Calculated properties

| Formula | Symmetry | Case | Functional | Result | expt. |
|---|---|---|---|---|---|
| wurtzite ZnTe | - | - | Stillinger-Weber (force field) | compression modulus 51 GPa | ZnTe (zincblende, F-43m): bulk modulus 52.8 GPa (low-temperature limit) |
| InGa<sub>2</sub>As<sub>3</sub> | P3m1 | - | PBEsol | volume per atom 25 Å^3/atom | - |
| ZnAl<sub>2</sub>P<sub>2</sub>I<sub>2</sub> | C2 | biaxially strained by +2% in the (001) plane | PBE | direction-averaged hole mass m<sub>h</sub> (harmonic mean) 0.793 m_0; energy relative to the unstrained structure 5.187 meV/atom; mean biaxial stress (tension positive) 1.463 GPa | - |
| ZrReSi | P-62m | pressurized to 3 GPa | PBEsol | unit-cell parameter a 6.916 angstrom; lattice parameter c 3.382 angstrom; density 10.86 g/cc; mean nearest-neighbour distance 2.568 angstrom; mean bond length between the Re site and its 12 nearest neighbours 2.828 angstrom | ZrReSi (P-62m) at ambient pressure: c = 3.457 Å |
| Ga<sub>2</sub>SeS | P3m1 | +1% [1-100] uniaxial strain | PBE+D3(BJ) | volume per atom 23 Å^3/atom | - |
| Ge<sub>3</sub>C | P-4m2 | - | PBE | compression modulus 92 GPa | - |
| NbTa<sub>2</sub>MoC<sub>4</sub> | Cmm2 | - | LDA | density of states N(E) averaged over approximately E<sub>F</sub> ± 0.2 eV 0.663 states/eV per atom | - |
| Sn3N4 | P31c | -1.2% uniaxial strain along [1-100] | PBEsol | average lateral strain 0.400 % | - |